Calculated properties

RPBE run on HfNiSi (space group F-43m), +0.75% uniaxial strain along [001] finished: volume = 16.6 Å³/atom
r2SCAN run on cubic HgTe (space group No. 216) finished: volume = 35.6 Å³/atom; vs measured: volume 33.70 Å³/atom (diffraction)
PBEsol run on YLuSi₂O₇ (space group No. 5) finished: volume = 12.6 Å³/atom
PBE run on Fe₆As₂P (space group No. 44) finished: volume = 11.9 Å³/atom